Simulation summary

| compound | symmetry | case | functional | remark | result | experiment |
|---|---|---|---|---|---|---|
| Zn3Se2Te | Imm2 | -1.5% biaxial strain in the (001) plane | HSE | - | calculated smallest valence-to-conduction band gap at the same k-point 2.056 eV | - |
| trigonal ZrNb$_2$MoS$_8$ | P3m1 | - | r2SCAN+D3(BJ) | - | minimum optical phonon frequency ω$_{min}$ at the Γ point (imaginary modes negative) 17.55 cm⁻¹ | - |
| monoclinic In$_2$AlP$_2$N | Cm | - | DFT-LDA | doubtful: it includes the strain energy of another functional's geometry | ΔE$_f$ -0.4 eV/atom | - |
| tetragonal Ba$_2$MoCuN | P4/mmm | - | GGA-PBEsol | - | elastic stiffness constant C$_{13}$ 20.63 GPa; elastic stiffness constant C$_{33}$ 268.5 GPa; elastic stiffness constant C$_{44}$ 15.65 GPa; Poisson's ratio ν$_H$ in the Hill approximation 0.294; longitudinal wave velocity of the polycrystalline aggregate 3.838 km s⁻¹; transverse elastic wave velocity in the polycrystal 2.071 km s⁻¹ | - |
| tetragonal BaScF$_5$ | P4/mmm | - | r²SCAN | - | effective mass of electrons 3.36 m_0 | - |
| rhombohedral Sn$_3$SiGe | R3m | - | GFN1-xTB (tight binding) | - | transverse elastic wave velocity in the polycrystal 1.942 km s⁻¹; elastic Debye temperature θ$_D$ 211.6 K | - |
| 3R-molybdenum(IV) selenide | - | uniaxial strain ∥ [11$\bar{2}$0]: -3%, transverse dimensions constant | M11 | - | calculated smallest valence-to-conduction band gap at the same k-point 6.308 eV | unstrained MoSe2 (P63/mmc): smallest direct gap 1.55 eV (single crystal, 300 K, A exciton transition energy, exciton binding not added, piezoreflectance) |
| Cd2HgS2Te | Imm2 | +3% biaxial strain in the (010) plane | GGA-PBEsol | without LO-TO splitting | maximum zone-center phonon frequency (no LO-TO splitting) 259 cm⁻¹ | - |
| MoRu | Pmmn | - | GGA-PBEsol | - | density of electronic states g(E) within roughly 0.2 eV on either side of the Fermi level 0.978 states/eV per atom; Fermi-surface average of v$_F$ 4.133 10⁵ m/s; Voigt–Reuss–Hill shear modulus 118.0 GPa; VRH-averaged elastic modulus E 312.4 GPa; Poisson's ratio ν$_H$ in the Hill approximation 0.324; longitudinal wave velocity of the polycrystalline aggregate 6.315 km s⁻¹ | - |
| monoclinic K$_3$Rh$_3$Te$_5$Se | Cm | - | GGA-PBEsol | - | ΔE$_f$ -0.6 eV/atom | - |
| Cd2HgS3 | P3m1 | - | GGA-PBEsol | - | minimum optical phonon frequency ω$_{min}$ at the Γ point (imaginary modes negative) 27.22 cm⁻¹; κ$_l$,avg (300 K) 3.023 W/mK; κ$_{ph}$(300 K) perpendicular to the c axis 3.456 W/mK; lattice thermal conductivity parallel to c (300 K) 2.157 W/mK; average lattice thermal conductivity of the isotopically pure crystal at 300 K 3.086 W/mK | - |
| Hg3SbS4 | P-43m | - | M11-L | - | density of electronic states g(E) within roughly 0.2 eV on either side of the Fermi level 0.712 states/eV per atom | - |
| monoclinic CsSnH | P2$_1$/m | - | PBEsol+SOC | - | bulk elastic modulus 12 GPa | - |
| orthorhombic Ba$_2$BiInS$_5$ | Cmc2$_1$ | - | rev-vdW-DF2 | doubtful: it includes the strain energy of another functional's geometry | ΔE$_f$ -1.4 eV/atom | - |
| Cu2InGaSe4 | I-42m | - | DFT-LDA | - | minimum optical phonon frequency ω$_{min}$ at the Γ point (imaginary modes negative) 57.21 cm⁻¹ | - |
| LaZrAs2 | R-3m | - | optB88-vdW | - | ΔE$_f$ -1.4 eV/atom | - |
| orthorhombic SnGe | Pmna | - | GFN1-xTB (tight binding) | - | volume 28 Å^3/atom | - |
| trigonal ZrSnSe$_3$Te | P3m1 | - | rVV10 | - | minimum optical phonon frequency ω$_{min}$ at the Γ point (imaginary modes negative) 18.72 cm⁻¹ | - |
| CaF2 | Fm-3m | +2% uniaxial strain along [110] | GGA-PBEsol | - | volume 13 Å^3/atom | unstrained CaF2 (Fm-3m): volume 13.58 Å³/atom (diffraction) |
| triclinic SnHfSiGeO$_7$ | P1 | -3.6% uniaxial deformation along [001] | r²SCAN | - | d$_{max}$ from O to its first coordination shell 1.773 Å; avg. transverse strain ε$_T$ 0.961 % | - |
| rhombohedral RhCo$_4$ | R$\bar{3}$m | - | GGA-PBEsol | - | volume 11 Å^3/atom | - |
| orthorhombic HfNi$_5$ | Cmmm | - | DFT-LDA | - | calculated band gap 0.0 eV | - |
| trigonal CdTiTeO$_6$ | P312 | - | GGA-PBEsol | - | effective mass of electrons 0.43 m_0 | - |
| rhombohedral Al$_5$P$_2$As$_2$Sb | R3m | at a pressure of 3 GPa | DFT-LDA | - | volume 22 Å^3/atom | - |
| rhombohedral Li$_2$TaBiO$_6$ | R3 | +0.5% isotropic strain within the (0001) plane | M06-HF | - | calculated band gap 9.3 eV | - |
| monoclinic LaAlSeS | Pm | - | HSE | - | volume 24 Å^3/atom | - |
| CrB-type yttrium monosilicide | - | - | GGA-PBEsol | without LO-TO splitting | maximum zone-center phonon frequency (no LO-TO splitting) 348 cm⁻¹ | - |
| tetragonal NaRbK$_2$OI$_2$ | I4mm | - | HSE | - | crystallographic density D$_x$ 3.087 g/cm^3; mean nearest-neighbour (NN) spacing 2.800 Å; lattice parameter a 5.345 Å; c-axis lattice parameter 17.19 Å; mean first-shell distance at the Na site 2.206 Å | - |
| TaW2Cr | Imm2 | - | optPBE-vdW | - | ΔE$_f$ 0.0 eV/atom | - |
| In2AlP2Sb | P-3m1 | - | MS0 | - | density of electronic states g(E) within roughly 0.2 eV on either side of the Fermi level 0.353 states/eV per atom | - |
| tetragonal LaAu$_5$Zn | I$\bar{4}$m2 | - | r²SCAN | - | density of electronic states g(E) within roughly 0.2 eV on either side of the Fermi level 0.382 states/eV per atom | - |
| La3AuN3 | P4/mmm | - | HSEsol | - | density of electronic states g(E) within roughly 0.2 eV on either side of the Fermi level 0.220 states/eV per atom | - |